First-principles data

BaSrTe2 (R3m) by r2SCAN (remark: without LO-TO splitting) => top zone-centre optical mode 141 cm^-1
AlInGaZr (Pmmm, #47) by PBEsol (remark: without LO-TO splitting) => top zone-centre optical mode 273 cm^-1
H2SeCl (P1) by r2SCAN+D3(BJ) (remark: without LO-TO splitting) => top zone-centre optical mode 2480 cm^-1
BiSbO3 (Pna21), +3% uniaxial strain along [100], other dimensions held by PBEsol (remark: without LO-TO splitting) => top zone-centre optical mode 629 cm^-1
L12 Pd₃V, +2.25% uniaxial strain parallel to [111] by HSE06 (remark: not the ground state; doubtful; without LO-TO splitting) => top zone-centre optical mode 200 cm^-1
ZnIn4As4S (R3m) by PET-OMat-S (machine-learned potential) (remark: without LO-TO splitting) => top zone-centre optical mode 282 cm^-1
VPd2Au (P4/mmm), +1.5% uniaxial strain along [100], other dimensions held by SevenNet-0 (machine-learned potential) (remark: without LO-TO splitting) => top zone-centre optical mode 220 cm^-1
AlIn₃SbAs₃ (Cm, #8) by HSE06 (remark: without LO-TO splitting) => top zone-centre optical mode 349 cm^-1
Cu3Au-type Pt₃V, -1% uniaxial strain parallel to [111] by HSE06 (remark: without LO-TO splitting) => top zone-centre optical mode 211 cm^-1
B3 AlP, under biaxial strain of -3% in the (111) plane by PBEsol (remark: without LO-TO splitting) => top zone-centre optical mode 457 cm^-1 [observed: unstrained AlP (F-43m): zone-centre TO phonon 54.6 meV, or 440 cm⁻¹ (300 K)]
InYO₃ (P6₃/mmc, #194), lattice fixed to that of LaInO₃ by PBEsol (remark: without LO-TO splitting) => top zone-centre optical mode 565 cm^-1 [observed: unstrained InYO3 (P63cm): highest zone-centre phonon 611 cm⁻¹ (powder, 295 K, Raman)]
GaZn₂La₃ (Cmmm, #65) by HSE06 (remark: without LO-TO splitting) => top zone-centre optical mode 142 cm^-1
In₄TaHf (P4/mmm, #123) by rev-vdW-DF2 (remark: without LO-TO splitting) => top zone-centre optical mode 165 cm^-1
Zn₂MgO₃ (Imm2, #44) by PBEsol (remark: without LO-TO splitting) => top zone-centre optical mode 536 cm^-1
MgHgZn2Te4 (P3m1) by PBE0 (remark: without LO-TO splitting) => top zone-centre optical mode 272 cm^-1
orthorhombic CrB, shear strain of +1.5% between the [001] and [010] directions by PBEsol (remark: without LO-TO splitting) => top zone-centre optical mode 839 cm^-1
NaRa2O6I (Fm-3m) by PET-MAD-S 1.6 (machine-learned potential) (remark: without LO-TO splitting) => top zone-centre optical mode 652 cm^-1
Ga₂Cu₂SeTe₃ (C2, #5), under biaxial strain of -1.2% in the (001) plane by PET-OMat-S (machine-learned potential) (remark: without LO-TO splitting) => top zone-centre optical mode 213 cm^-1
TiMg₂O₄ (Pbam, #55) by PBEsol (remark: without LO-TO splitting) => top zone-centre optical mode 710 cm^-1 [observed: TiMg2O4 (alloy, Fd-3m): highest zone-centre phonon 728 cm⁻¹ (Raman spectroscopy)]
GaV₄C₂P (P6̄m2, #187) by PET-OMAD-S (machine-learned potential) (remark: without LO-TO splitting) => top zone-centre optical mode 690 cm^-1
HgAu₂GeTe₄ (I4̄2m, #121), under uniaxial strain of +1% in the [100] direction, other dimensions fixed by PBEsol (remark: without LO-TO splitting) => top zone-centre optical mode 198 cm^-1
BaCa (Cmmm), on the lattice of BaSr by WC (remark: without LO-TO splitting) => top zone-centre optical mode 116 cm^-1
TaNO (I4₁md, #109) by PET-MAD-S 1.6+D3(BJ) (machine-learned potential) (remark: without LO-TO splitting) => top zone-centre optical mode 744 cm^-1 [observed: TaNO (P21/c): highest zone-centre phonon 835 cm⁻¹ (powder, Raman at ambient conditions)]
Zr2MoAu (Fm-3m), +1% biaxial strain in the (001) plane by EAM (force field) (remark: without LO-TO splitting) => top zone-centre optical mode 185 cm^-1
LaH₂Br (R3̄m, #166), at 3 gigapascals by r2SCAN+D3(BJ) (remark: without LO-TO splitting) => top zone-centre optical mode 1153 cm^-1
PbSnSe2 (P4/mmm), +1.6% biaxial strain in the (001) plane, other dimensions held by r2SCAN (remark: without LO-TO splitting) => top zone-centre optical mode 89 cm^-1
RuAgZnSn (F-43m) by HSE06 (remark: doubtful: differences from other cells or methods may come from unequal k-meshes, smearings or other settings; without LO-TO splitting) => top zone-centre optical mode 168 cm^-1
Sn4Pb2SeTe5 (P3m1) by PBEsol (remark: without LO-TO splitting) => top zone-centre optical mode 138 cm^-1
Al₂PAs (P3m1, #156), +2.4% (0001) biaxial strain, out-of-plane dimension fixed by r2SCAN (remark: without LO-TO splitting) => top zone-centre optical mode 402 cm^-1
Ga₂TeS (P6₃mc, #186), under biaxial strain of +2.4% in the (0001) plane by HSE06+D3 (remark: without LO-TO splitting) => top zone-centre optical mode 300 cm^-1
ScSbF₆ (C2/m, #12) by PBEsol (remark: without LO-TO splitting) => top zone-centre optical mode 580 cm^-1
Rh₂NbTi₅ (P4̄m2, #115) by PBEsol (remark: without LO-TO splitting) => top zone-centre optical mode 316 cm^-1